First-principles data

In the lab, Zn2As2O7 (C2/c) shows a volume of 12.13 Å³/atom (240 K, diffraction). We ran PBE on Zn2As2O7 (C2/m) and found that its volume is 12.6 Å³/atom.